1. Ba2GaO3 (P21): DFT (r2SCAN) crystallographic density Dx 5.68 g cm⁻³, energy above the convex hull of competing phases 38 meV atom⁻¹, E_coh 5.08 eV/atom
2. Li2MnS2 (I4/mmm): hybrid DFT (HSE06) calculated smallest valence-to-conduction band separation at the same k-point 2.98 eV
3. Zn3InN3 (I4/mmm): DFT (r2SCAN) enthalpy of formation 0.19 eV/atom
4. Bi3S5 (P-1): r2SCAN+rVV10 atomic volume 25.1 Å3/atom
5. MgBe3O4 (Cc): DFT (r2SCAN) enthalpy of formation -2.90 eV/atom
6. Ti2NbSn (P4_2/mmc), (2 1 0) surface: DFT (r2SCAN) surface energy 1.72 J m⁻²
7. G-phase Ti6Co16Si7: DFT (r2SCAN) shear elastic modulus 123 GPa, E-modulus 305 GPa
8. Li5N (P6/mmm): DFT (r2SCAN) enthalpy of formation -0.22 eV/atom
9. Y2Zn2TaN5 (Pm): DFT (r2SCAN) crystallographic density Dx 6.94 g cm⁻³, energy above the convex hull of competing phases 50 meV atom⁻¹, E_coh 5.46 eV/atom
10. YHfGe2N5 (P-1): DFT (r2SCAN) enthalpy of formation -1.01 eV/atom
11. Nd2EuVSe6 (Pnnm): DFT (r2SCAN) (remark: 4f moments left out; the magnetic order is undecided) largest atomic magnetic moment 6.61 μ_B, Js 0.38 T, unsigned degree of spin polarisation at EF 89 %, energy by which FM order is favored over the best competing order 3 meV per magnetic atom
12. A15 Nb3Cr: DFT (r2SCAN) energy above the convex hull of competing phases 98 meV atom⁻¹, electronic density of states at the Fermi level N(EF) 1.04 per eV per atom
13. FeSc2TaS6 (P312): r2SCAN+rVV10 crystallographic density Dx 4.43 g cm⁻³, E_coh 5.50 eV/atom, electronic density of states at the Fermi level N(EF) 0.364 per eV per atom
14. Gd2Zn2O5 (Pnma): DFT (r2SCAN) crystallographic density Dx 7.48 g cm⁻³, energy above the convex hull of competing phases 90 meV atom⁻¹, E_coh 5.50 eV/atom
15. YBiO4 (P2/c), (1 1 -1) surface: DFT (r2SCAN) surface energy 0.88 J m⁻²
16. Mg2PtAu (Fm-3m): DFT (r2SCAN) enthalpy of formation -0.74 eV/atom
17. Li2AlBO4 (I-4): DFT (r2SCAN) enthalpy of formation -2.72 eV/atom
18. VCu2Zn (Pmma): DFT (r2SCAN) net magnetic moment μ 0.00 μB per atom
19. CrZrO4 (I4_1md): DFT (r2SCAN) largest atomic magnetic moment 1.75 μ_B, Js 0.35 T, energy by which FM order is favored over the best competing order 22 meV per magnetic atom
20. GaTiO3 (P2_1/c): r2SCAN+U crystallographic density Dx 4.47 g cm⁻³, energy above the convex hull of competing phases 22 meV atom⁻¹
21. cubic barium zirconate: the RPA on formation and cohesion (on r2SCAN's orbitals) (remark: from hcp Zr) E_f (RPA) -3.59 eV/atom; vs measured: formation enthalpy -1779 kJ/mol (cubic perovskite, powder, 298.15 K, bomb calorimetry)
22. GeIr2O7 (P2_1/c): r2SCAN+rVV10 enthalpy of formation -1.10 eV/atom
23. Sr2RuO5 (C2): DFT (r2SCAN) crystallographic density Dx 5.62 g cm⁻³, energy above the convex hull of competing phases -1 meV atom⁻¹, E_coh 5.19 eV/atom
24. PtWCl6 (P-1): r2SCAN+rVV10 atomic volume 24.4 Å3/atom
25. Ti3Te2 (I4/mmm): r2SCAN+DMFT at 600 K with a fixed double counting, paramagnetic gap in the paramagnetic DMFT spectral function 0.0 eV, DMFT quasiparticle mass enhancement m*/mb 1.23, Sommerfeld constant per formula unit calculated within DMFT 9.2 mJ/(mol K²), largest instantaneous local magnetic moment along one axis from DMFT 1.64 μ_B, largest long-lived local moment along one axis in paramagnetic DMFT 0.20 μ_B
26. W4B (Pmmn): DFT (r2SCAN) atomic volume 13.7 Å3/atom
27. LiMgGeNbO6 (R3): DFT-PBEsol net magnetic moment μ 0.00 μB per atom
28. LiMgTi4V2N8 (C222): DFT-PBEsol net magnetic moment μ 0.00 μB per atom
29. Zr5GaBi (P63/mmc): DFT (r2SCAN) enthalpy of formation -0.20 eV/atom
30. Hf3CdB4 (P-6m2): DFT (r2SCAN) crystallographic density Dx 11.15 g cm⁻³, energy above the convex hull of competing phases 23 meV atom⁻¹, E_coh 6.42 eV/atom, electronic density of states at the Fermi level N(EF) 0.22 per eV per atom
31. La2SbO5 (P2_1/c), spin polarization neglected: r2SCAN+rVV10 crystallographic density Dx 6.41 g cm⁻³, E_coh 6.16 eV/atom
32. Co2Ga3 (I4/mmm): DFT (LDA) (remark: the magnetic order is undecided) largest atomic magnetic moment 1.71 μ_B, Js 0.20 T, unsigned degree of spin polarisation at EF 14 %, energy by which FM order is favored over the best competing order 0.0 meV per magnetic atom